Computed values

When Cs₂HgS₈Sn₃ [P2₁2₁2₁, No. 19] is calculated with PBE+D3, the ΔE_f is -0.64 eV atom⁻¹. When infinite-layer LaNiO₂ is calculated with hybrid DFT (HSE06), the second-order elastic constant C33 is 269 GPa, the second-order elastic constant C44 is 40.7 GPa and the second-order elastic constant C66 is 93.8 GPa. Measurements on AgTe (Pnma) find a = 20.1, b = 8.882, c = 4.614 Å (diffraction, on the paper's own axes). When AgTe [Pnma, No. 62] is calculated with MS2, the lattice parameter a is 19.833 Å, the lattice constant b is 8.823 Å and the c is 4.539 Å. As measured, ClLaO (P4/nmm) has a = 4.109, c = 6.865 Å (PbFCl type). When tetragonal ClLaO is calculated with r²SCAN0, the lattice parameter a is 4.110 Å and the c is 6.920 Å. Experimentally, HoIr (Pm-3m) has a formation enthalpy of -161 kJ/mol, or -0.836 eV/atom (298 K, high temperature calorimetry). When HoIr [Pm3̄m, No. 221] is calculated with hybrid DFT (HSE06), the ΔE_f is -0.96 eV atom⁻¹. As measured, SnTe (Fm-3m) has a zone-centre TO phonon of 3.2 meV, or 25.8 cm⁻¹ (rock salt, 4 K). When rocksalt SnTe is calculated with DFT (LDA), the zone-center TO phonon frequency is 34.1 1/cm. We ran revTPSS on Cr₂O₁₂S₃ [R3̄, No. 148] and found that its site-resolved spin magnetic moment of Cr is 2.37 μ_B. We ran r²SCAN+D3 on tetragonal Heusler FeRh₂Sn and found that its site-resolved spin magnetic moment of Rh is 0.43 μ_B and its site-resolved spin magnetic moment of Fe is 3.37 μ_B. When Gd₅Si₃ [P6₃/mcm, No. 193] is calculated with r²SCAN+rVV10, the E_coh is 5.23 eV atom⁻¹. When T′-Nd2CuO4 [I4/mmm] is calculated with rVV10, the ΔE_f is -2.76 eV atom⁻¹. As measured, FeGe2 (I4/mcm) has an ordered moment of 1.2 μB (for Fe). We ran DFT-PBEsol on CuAl2-type FeGe₂ and found that its site-resolved spin magnetic moment of Fe is 1.28 μ_B. When MnGeAs2 [I-42d] is calculated with PBE0, the lattice parameter a is 5.876 Å and the c is 11.077 Å. When Ag₄O₇V₂ [Pbca, No. 61] is calculated with BLYP (remark: it relaxed far from the starting structure), the lattice parameter a is 12.077 Å, the lattice constant b is 16.903 Å and the c is 19.291 Å. We ran r²SCAN+D3 on tetragonal BaC2 [I4/mmm] and found that its volume per atom is 22.9 Å^3/atom. Experiment gives AuY (Pm-3m) a = 3.559 Å (CsCl type, 298 K). When CsCl-type AuY is calculated with rev-vdW-DF2, the lattice parameter a is 3.576 Å. Experiment gives Fe4N (Pm-3m) a formation enthalpy of -10.8 kJ/mol (298 K). When γ′-Fe4N [Pm-3m] is calculated with HSEsol, the ΔE_f is -0.08 eV atom⁻¹. In experiments on MgNb2O6 (Pbcn), the volume is 11.31 Å³/atom (diffraction). We ran DFT (r2SCAN) on MgNb2O6 [Pbcn] and found that its volume per atom is 11.3 Å^3/atom. When antifluorite Be₂C is calculated with optB88-vdW, the second-order elastic constant C33 is 580 GPa, the second-order elastic constant C44 is 204 GPa and the second-order elastic constant C66 is 204 GPa. When β-Br₈Nb₃ is calculated with rVV10, the net magnetization is 0.00 μB/atom. In the lab, InNbO4 (P2/c) shows a volume of 11.96 Å³/atom (diffraction). When monoclinic InNbO₄ is calculated with DFT (LDA), the volume per atom is 11.7 Å^3/atom. When cubic Laves phase Al₂Y is calculated with MS2, the volume per atom is 20.1 Å^3/atom. Measurements on ZnFe2O4 (Fd-3m) find a band gap of 1.96 eV. We ran hybrid DFT (HSE06) on spinel ZnFe2O4 [Fd-3m] (on the r2SCAN+U structure) and found that its theoretical energy gap is 2.84 eV. When jadarite (B₃HLiNaO₈Si) is calculated with rVV10, the ΔE_f is -2.44 eV atom⁻¹. When Fe (Im-3m) is measured, the bulk modulus is 166.4 GPa (body-centered cubic, ultrasonic). We ran PBE+D3 on bcc Fe [Im3̄m, No. 229] and found that its compression modulus is 213 GPa. We ran r²SCANh on EuO₄W [I4₁/a, No. 88] and found that its ΔE_f is -2.84 eV atom⁻¹. Experimentally, Ag2WO4 (phase not stated) has a formation enthalpy of -221.2 kcal/mol, or -1.37 eV/atom (298 K). We ran SCAN on gamma-Ag2WO4 [Fd-3m] and found that its ΔE_f is -1.37 eV atom⁻¹. When CoP (Pnma) is measured, the volume is 11.66 Å³/atom (diffraction). We ran BEEF-vdW on MnP-type CoP and found that its volume per atom is 11.5 Å^3/atom. As measured, BaFeF4 (Cmc21) has an ordered moment of 4.2 μB (for Fe). When BaFeF4 [Cmc21] is calculated with BLYP, the site-resolved spin magnetic moment of Fe is 3.29 μ_B. Experiment gives GeNb3 (Pm-3n) a = 5.152 Å (A15, neutron irradiated to 0.75e19 n/cm2, disordered, X-ray diffraction). When A15 GeNb₃ is calculated with r²SCANh, the lattice parameter a is 5.137 Å. In the lab, F3KNi (Pm-3m) shows a bulk modulus of 85.1 GPa (adiabatic). We ran vdW-DF-cx on perovskite F₃KNi [Pm3̄m, No. 221] and found that its compression modulus is 82 GPa. When BaF₄Ni [Cmc2₁, No. 36] is calculated with BLYP, the high-frequency dielectric constant ε_∞ is 2.92. In experiments on CW (P-6m2), a = 2.9, c = 2.831 Å (hexagonal, MoC type). When α-CW is calculated with vdW-DF3-opt2, the lattice parameter a is 2.911 Å and the c is 2.840 Å.